Computed values

At the r2SCAN+rVV10 level, Bi3Sn6Cu7 (R-3m, no. 166) shows a volume of 20 Å³ per atom. At the r²SCAN level, PtRe2W6C7 (R-3m, no. 166) shows an energy of formation of -0.1 eV per atom. At the HSE level, CrSn2O4(PO4)2 (Pbcn) shows a theoretical band gap of 3.6 eV. At the r²SCAN level, SnGa4MgTe4I4 (P3m1, no. 156) shows a net moment of 0.0 μB per atom. According to r²SCAN, the He_i defect in Hf8ScN11 (Cm, no. 8) has a binding energy of one added He atom of -1.97 eV, a volume that one added He atom takes up of 7.9 Å³ and a change of the cell's net moment with one He atom added of 0.00 μB. At the r2SCAN+rVV10 level, AlNaSiTeSe2S (P1, no. 1) shows a density of 3.39 g/cm³, an energy above competing phases of 29 meV/atom and a cohesive energy of 3.81 eV/atom. According to r2SCAN+rVV10, the (310) surface of Na2HgCl4 (disodium tetrachloromercurate) (Fd-3m, no. 227) (remark: about 0.6 eV less on a face of like energy) has a semilocal ionisation energy of 7.58 eV and a semilocal electron affinity of 4.56 eV. According to r²SCAN, the (001) surface of NbAg2RbS4 (I222, no. 23) has a surface energy of 0.2 J/m². At the r²SCAN level, the (11-24) surface of Ni2In-type GaPtMn shows a surface energy of 1.4 J/m². At the the study of doping limits (r2SCAN, against HSE06's band edges) level, Ga2InSb3 (Cmc21, no. 36) shows a p-type doping limit above the valence-band top of -0.92 eV and a n-type doping limit below the conduction-band bottom of -0.42 eV. At the GGA-PBEsol level, Zr3K4Se6 (R-3m, no. 166) (compare: mixture) shows a volume in PBEsol of 26.75 Å³ per atom and a formation energy in PBEsol of -1.257 eV per atom. According to r2SCAN, against HSE06's band edges, the H_i defect in CaAl2O4 (calcium monoaluminate) (P21/m, no. 11) has a defect's donor level, below the conduction-band bottom of 2.99 eV, a defect's deepest level, from the nearer band edge of 2.99 eV, a defect's acceptor level, above the valence-band top of 3.90 eV and a formation energy of interstitial H⁺ at the valence-band top, from H2 gas of -1.52 eV. According to a learned potential (on structures that it relaxed and DFT didn't), NbNa2F6 (P-31m, no. 162) (ion: F, by: vacancy, directions: 1) has a migration barrier for F by vacancies along the easiest path, by a learned potential of 0.02 eV. According to r²SCAN, the (21-30) surface of W10Ti3C13 (P-6, no. 174) has a surface energy of 3.0 J/m². At the r²SCAN level, the (011) surface of Nb2Ba4O9 (P2/c, no. 13) shows a surface energy of 0.6 J/m². At the the study of adsorption in the RPA (on RPBE's orbitals and structures) level, the (11-1) surface of Ga4NbZr (C2/m, no. 12) (sites: 2) shows an energy of CO on one atom less that at its best other site, in the RPA of 0.02 eV. At the the study of adsorption in the RPA (on RPBE's orbitals and structures) level, the (111) surface of Ir6Mg2B (Fm-3m, no. 225) shows an energy of CO on one atom less that at its best other site, in the RPA of -0.24 eV. According to r²SCAN, GdLuScH3O3 (Imm2) has a largest atomic moment of 6.82 μB, a magnetisation of 0.00 T and a lead of parallel spins over the best other order of -2.9 meV per magnetic atom. According to r²SCAN, Ir2MnRe (P4/mmm, no. 123) has a density of 18.31 g/cm³, a cohesive energy of 6.59 eV/atom and a states at Fermi level of 0.527 per eV per atom. At the r²SCAN level, the (110) surface of Ti4CaNa3Si8O24 (P2, no. 3) (remark: may be polar) shows a surface energy of 1.0 J/m². At the GGA-PBEsol level, Nb3Au (P4/nmm) shows a theoretical band gap of 0.0 eV. Experimentally, Nb3Au (phase not stated) has a band gap of 0 eV (a metal, no gap). At the r²SCAN level, ThZrMn18Co20 (I4/m) shows a net moment of 2.0 μB per atom. According to r²SCAN, the (01-12) surface of Ge3Te2O12 (R-3) (remark: perhaps lowered by a distortion) has a surface energy of 1.2 J/m². According to band alignment in G0W0 (on r2SCAN's bands), the (203) surface of KBa3CN5F4 (Cmme, no. 67) has an ionisation energy by G0W0 of 5.44 eV and an electron affinity by G0W0 of -0.66 eV. At the r²SCAN level, Bi2O3 (bismuth trioxide) (R3, no. 146) shows a volume of 18 Å³ per atom. When Bi2O3 (P-421c) is measured, the volume is 16.88 Å³/atom (diffraction). At the r²SCAN level, BaYPd3 (Immm) shows a volume of 24 Å³ per atom. At the r2SCAN+U level, Bi2BaO4 (C2/c, no. 15) shows a shear modulus of 11 GPa and a Young's modulus of 27 GPa. At the r²SCAN level, NdRuGeF (P4/nmm) shows an energy of formation of -1.9 eV per atom. According to r2SCAN+rVV10, Bi17RhMg18BaNa17 (Cm, no. 8) has a volume of 28 Å³ per atom. At the r²SCAN level, the (0001) surface of Zr5Sb3O (P63/mcm, no. 193) shows a surface energy of 1.2 J/m². According to r²SCAN, GaMgBr3 (Pnma, no. 62) has a bulk modulus of 13 GPa. At the r²SCAN level, ordered Mg0.5Zn0.5Al2O4 (R3m, no. 160) shows a density of 4.12 g/cm³, an energy above competing phases of 46 meV/atom and a cohesive energy of 5.91 eV/atom.